Simulation summary

At the hybrid DFT (HSE06) level, GaAl₃As₃Sb (P3m1, no. 156) (+2.4% equibiaxial strain in (0001)) shows a mean atomic volume of 25.4 Å³ per atom.

According to HSE12s, RbTlCuAuI₄ (C2, no. 5) (+0.5% strain applied along the [100] axis) has a mean atomic volume of 42.3 Å³ per atom.

At the PET-OMat-S (machine-learned potential) level, GaAl₃P₂As₂ (Amm2, no. 38) (pressurized to 4 GPa) shows a mean atomic volume of 21.1 Å³ per atom.

At the DFT (LDA) level, TiN (F-43m, no. 216) shows a mean atomic volume of 11.5 Å³ per atom. Experiment gives TiN (Fm-3m) a volume of 9.51 Å³/atom (diffraction).

At the MACE-MPA-0 (machine-learned potential) level, CdPb₂HgS₃Se (Pm, no. 6) shows a mean atomic volume of 31.3 Å³ per atom.

According to vdW-DF3-opt1, ScLaPt₂Al₂ (P-3m1, no. 164) (pressurized to 8 GPa) has a mean atomic volume of 18.4 Å³ per atom.

At the DFT-PBEsol level, CsRbLiGaH₆ (P3m1, no. 156) shows a mean atomic volume of 14.7 Å³ per atom.

At the DFT (r2SCAN) level, ZrNi₆Al (P4/mmm, no. 123) (-1.5% equibiaxial strain in (110)) shows a mean atomic volume of 11.7 Å³ per atom.

According to DFT-PBEsol, TaNbW₄Mo₂ (P-4m2, no. 115) has a mean atomic volume of 16.0 Å³ per atom.

At the vdW-DF-cx level, CaNiAgSi2 (F222) shows a mean atomic volume of 17.1 Å³ per atom.

At the DFT (r2SCAN) level, Cd3STe2 (Imm2) (-3% biaxial strain in the (001) plane) shows a mean atomic volume of 31.0 Å³ per atom.

According to DFT (LDA), Sn₄PbGeSi₂ (Cm, no. 8) has a mean atomic volume of 28.1 Å³ per atom.

According to DFT (LDA), ScGe (Cmcm) (-0.8% biaxial strain in the (001) plane) has a mean atomic volume of 17.8 Å³ per atom.

According to DFT (r2SCAN), SrCaZn (P4/nmm, no. 129) has a mean atomic volume of 34.8 Å³ per atom.

According to vdW-DF2, Ag₅Se (P-62m, no. 189) has a mean atomic volume of 21.0 Å³ per atom.

At the PET-OMat-S (machine-learned potential) level, Nb₉Fe₂Ru (C2/m, no. 12) shows a mean atomic volume of 16.6 Å³ per atom.